LDA gives Mg₃WAs₃ (magnesium tungsten arsenide) [Cmcm] a mean density of states in a window of roughly ±0.4 eV centred on EF of 0.409 states/eV per atom.
r2SCAN gives Ti₂CuAl₃ intermetallic [P2/m] an a of 3.865 angstrom, a lattice parameter b of 3.864 angstrom, a lattice parameter c of 6.344 angstrom, a density of 4.420 g/cc, a mean nearest-neighbor separation of 2.733 angstrom and an average bond length from Cu to its 12 closest atoms of 2.755 angstrom.
vdW-DF3-opt2 predicts that ZnHgS₂ (zinc mercury sulfide) [Pmn2₁] has a reciprocal of the direction-averaged inverse hole effective mass of 0.424 m₀, a maximum zone-centre phonon frequency ω_max of the modelled cell of 305.4 1/cm and an excess enthalpy over a mechanical mixture of P42/mnm ZnS and P42/mnm HgS of 24.49 meV/atom.
AM05 predicts that Ti₂V₃Ni intermetallic [R3̄m] has a mean density of states in a window of roughly ±0.2 eV centred on EF of 0.943 states/eV per atom.
HSE06 predicts that BaYPd2Ga2 [P-3m1] has an elastic stiffness c33 of 64.98 GPa, an elastic stiffness c44 of 5.15 GPa, a Poisson's ratio (Voigt–Reuss–Hill average) of 0.410, a polycrystalline P-wave velocity of 3.359 km s⁻¹, an aggregate shear-wave velocity VS of 1.310 km s⁻¹ and a Debye temperature derived from elastic moduli of 153.9 K.
PBEsol predicts that Na₃HF₂ [Immm] has a static εr of 6.
PBEsol predicts that Hg₄MgSe₂Te₃ [R3m] has an enthalpy of formation of -0.3 eV per atom.
PET-OMAD-S (machine-learned potential) gives Rb2TeO3 [P321] (-0.75% biaxial strain in the (0001) plane) an E(ε) − E(0) of 0.452 meV/atom and a mean in-plane stress σ∥ (positive = tensile) of -0.421 GPa.
r2SCAN gives HfSnO₄ (hafnium tin oxide) [C2/c] ((100) in-plane biaxial strain of +1.5%) a calculated electronic band gap of 3.7 eV.
HSE06 gives RbNaAu2SeS [Amm2] a maximum zone-centre phonon frequency ω_max of the modelled cell of 337.2 1/cm.
r2SCAN predicts that Ru₃Pt₂Ni intermetallic [P4/mmm] has an a of 2.686 angstrom, a lattice parameter c of 11.30 angstrom, a density of 15.32 g/cc, a mean nearest-neighbor separation of 2.611 angstrom, a smallest first-neighbour distance of platinum of 2.686 angstrom and a maximum distance from Pt to its first-shell neighbors of 2.756 angstrom.
Experimentally, CdO (Fm-3m) has a volume of 12.94 Å³/atom (diffraction). HSE06 gives cadmium(II) oxide (CdO) [P6₃mc] a V/N of 16 Å3/atom.